DFT results

r2SCAN run on Ag4Cu3 (space group R-3m) finished: lattice parameter a = 2.795 Å, cell parameter along the c axis = 46.40 Å
r2SCAN run on hexagonal SnTi3, Bi(Sn), substituted fraction x = 1/6 finished: lattice parameter a = 5.901 Å, cell parameter along the c axis = 4.760 Å, average distance from the dopant site to its 12 nearest neighbors = 2.985 Å, per-atom volume change ΔV/V_0 = 0.621 %
r2SCAN run on rhombohedral In6O (space group R-3m, rhombohedral), F(O), substituted fraction x = 1/4 finished: lattice parameter a = 8.275 Å, cell parameter along the c axis = 21.36 Å, average distance from the dopant site to its 3 nearest neighbors = 2.376 Å, per-atom volume change ΔV/V_0 = -1.358 %
HSE06 run on rhombohedral BaB2PbO6 (space group R-3, rhombohedral) finished: lattice parameter a = 5.094 Å, cell parameter along the c axis = 18.20 Å
r2SCAN run on hexagonal PdCaO3 (space group P6_322, hexagonal), Na(Ca), substituted fraction x = 1/6 finished: lattice parameter a = 5.440 Å, cell parameter along the c axis = 5.315 Å, average distance from the dopant site to its 6 nearest neighbors = 2.415 Å, per-atom volume change ΔV/V_0 = 0.016 %
r2SCAN run on trigonal TiHfSi (space group P31m, trigonal), Sc(Ti), substituted fraction x = 1/9 finished: lattice parameter a = 7.026 Å, cell parameter along the c axis = 3.648 Å, average distance from the dopant site to its 4 nearest neighbors = 2.654 Å, per-atom volume change ΔV/V_0 = 1.204 %
r2SCAN run on cubic CuPdYLa (space group F-43m, cubic), Ag(Cu), substituted fraction x = 1/8 finished: lattice parameter a = 7.179 Å, average distance from the dopant site to its 8 nearest neighbors = 3.162 Å, per-atom volume change ΔV/V_0 = 0.831 %
HSE06 run on cubic Sc4C3 (space group I-43d, cubic), As(Sc), substituted fraction x = 1/16 finished: lattice parameter a = 7.206 Å, average distance from the dopant site to its 3 nearest neighbors = 2.026 Å, per-atom volume change ΔV/V_0 = -0.016 %
r2SCAN run on rhombohedral RuY7I12 (space group R-3, rhombohedral), Br(I) (site 1 of 2), substituted fraction x = 1/24 (remark: doubtful: the cell may not be fully relaxed) finished: lattice parameter a = 15.63 Å, cell parameter along the c axis = 10.71 Å, average distance from the dopant site to its 3 nearest neighbors = 3.032 Å, per-atom volume change ΔV/V_0 = -1.432 %
r2SCAN run on tetragonal Rh5ZrSi (space group P4/mmm, tetragonal) finished: lattice parameter a = 3.969 Å, cell parameter along the c axis = 6.627 Å
r2SCAN run on triclinic Al3Ga2N2P3 (space group P1, triclinic), Si(Al) (site 2 of 3), substituted fraction x = 1/9 finished: lattice parameter a = 3.544 Å, b = 4.883 Å, cell parameter along the c axis = 9.594 Å, mean dopant–nearest-neighbour distance = 1.796 Å, per-atom volume change ΔV/V_0 = -1.076 %
PBEsol run on Zr2CrN3 (space group Immm) finished: lattice parameter a = 3.129 Å, b = 4.484 Å, cell parameter along the c axis = 9.283 Å, D_calc = 7.050 g/cc, mean distance to the closest neighbouring atom = 2.157 Å, closest atom–atom distance = 2.137 Å
r2SCAN run on monoclinic YSeO3F (space group P2_1/c, monoclinic) finished: lattice parameter a = 6.589 Å, b = 6.911 Å, cell parameter along the c axis = 7.193 Å, lattice angle β of the conventional cell = 98.97 ° [experimental value: a = 6.577, b = 6.897, c = 7.173 Å (on the paper's own axes)]
r2SCAN run on wurtzite beryllium oxide (space group P6_3mc, hexagonal) finished: lattice parameter a = 2.690 Å, cell parameter along the c axis = 4.370 Å [experimental value: a = 2.698 Å]
r2SCAN run on BaTiO3 (space group Amm2), Zr substituting for Ti, 1 in 8 finished: lattice parameter a = 3.995 Å, b = 5.745 Å, cell parameter along the c axis = 5.770 Å, average distance from the dopant site to its 6 nearest neighbors = 2.099 Å, per-atom volume change ΔV/V_0 = 1.682 %
r2SCAN run on tetragonal AgSrO2 (space group P4/mmm, tetragonal) finished: lattice parameter a = 4.198 Å, cell parameter along the c axis = 3.363 Å, D_calc = 6.373 g/cc, mean distance to the closest neighbouring atom = 2.247 Å, mean bond length at the Sr site for 8-fold coordination = 2.690 Å
r2SCAN run on rhombohedral Ta15Ba2O32 (space group R-3, rhombohedral) finished: lattice parameter a = 7.800 Å, cell parameter along the c axis = 35.61 Å, D_calc = 9.294 g/cc, mean distance to the closest neighbouring atom = 2.006 Å, mean bond length at the Ba site for 12-fold coordination = 3.031 Å [experimental value: a = 7.773, c = 35.414 Å (diffraction)]
r2SCAN run on Y3Sc2GaN6 (space group Cm) finished: lattice parameter a = 14.51 Å, b = 3.338 Å, cell parameter along the c axis = 6.741 Å
r2SCAN run on monoclinic Sn6Pd5Mg4 (space group Cm, monoclinic), Al(Mg) (site 3 of 4), substituted fraction x = 1/12 finished: lattice parameter a = 7.733 Å, b = 4.467 Å, cell parameter along the c axis = 18.47 Å, average distance from the dopant site to its 4 nearest neighbors = 2.606 Å, per-atom volume change ΔV/V_0 = -0.440 %
r2SCAN run on hexagonal Ga2Au3Sr (space group P6/mmm, hexagonal) (remark: doubtful: the k-mesh, or the interpolation on it, may be too coarse) finished: lattice parameter a = 5.883 Å, cell parameter along the c axis = 4.121 Å, mean bond length at the Sr site for 18-fold coordination = 3.526 Å
PBEsol run on elpasolite TbNaCs2Cl6, Se(Cl), substituted fraction x = 1/18 finished: lattice parameter a = 10.70 Å, average distance from the dopant site to its 2 nearest neighbors = 2.711 Å, per-atom volume change ΔV/V_0 = 0.460 %
r2SCAN run on Mn5Si3-type Y5Si3, Cd(Si), substituted fraction x = 1/18 finished: lattice parameter a = 8.478 Å, cell parameter along the c axis = 6.419 Å, average distance from the dopant site to its 11 nearest neighbors = 3.252 Å, per-atom volume change ΔV/V_0 = 0.904 %
r2SCAN run on Ta7Nb5 (space group Cmmm), Zr substituting for Nb (site 3 of 3), 1 in 10 finished: lattice parameter a = 6.640 Å, b = 19.88 Å, cell parameter along the c axis = 3.313 Å, average distance from the dopant site to its 8 nearest neighbors = 2.924 Å, per-atom volume change ΔV/V_0 = 0.954 %
r2SCAN run on Mg4Sc5Al (space group P4/mmm), Mn substituting for Mg (14-fold site), 1 in 16 finished: lattice parameter a = 3.529 Å, cell parameter along the c axis = 17.65 Å, average distance from the dopant site to its 14 nearest neighbors = 3.123 Å, per-atom volume change ΔV/V_0 = -1.789 %
r2SCAN run on tetragonal InAuNi2 (space group P4/mmm, tetragonal) finished: lattice parameter a = 3.999 Å, cell parameter along the c axis = 3.593 Å
r2SCAN run on orthorhombic Pd4Ca2Ge3Si (space group C222, orthorhombic) finished: lattice parameter a = 5.942 Å, b = 6.005 Å, cell parameter along the c axis = 10.31 Å
r2SCAN run on orthorhombic PdTi5 (space group Cmmm, orthorhombic) finished: lattice parameter a = 4.410 Å, b = 13.83 Å, cell parameter along the c axis = 3.239 Å
r2SCAN run on monoclinic AlFeLa2O6 (space group C2/m, monoclinic), Si(Al), substituted fraction x = 1/4 (remark: not the ground state) finished: lattice parameter a = 9.414 Å, b = 5.452 Å, cell parameter along the c axis = 5.503 Å, average distance from the dopant site to its 6 nearest neighbors = 1.802 Å, per-atom volume change ΔV/V_0 = -0.503 %
r2SCAN run on rhombohedral Mg24B47C (space group R32, rhombohedral) finished: lattice parameter a = 10.61 Å, cell parameter along the c axis = 21.05 Å
r2SCAN run on monoclinic GaZnAg3Mg (space group P2_1/m, monoclinic) finished: lattice parameter a = 7.722 Å, b = 2.937 Å, cell parameter along the c axis = 9.306 Å
r2SCAN run on La3SiN3O2 (space group Fmm2), Se substituting for O (14-fold site), 1 in 8 finished: lattice parameter a = 9.988 Å, b = 11.07 Å, cell parameter along the c axis = 9.900 Å, average distance from the dopant site to its 14 nearest neighbors = 3.224 Å, per-atom volume change ΔV/V_0 = 6.192 %
r2SCAN run on orthorhombic Ni2CoMoSi5 (space group Imm2, orthorhombic) finished: lattice parameter a = 3.791 Å, b = 3.795 Å, cell parameter along the c axis = 16.66 Å, D_calc = 5.719 g/cc, mean distance to the closest neighbouring atom = 2.316 Å, closest atom–atom distance = 2.285 Å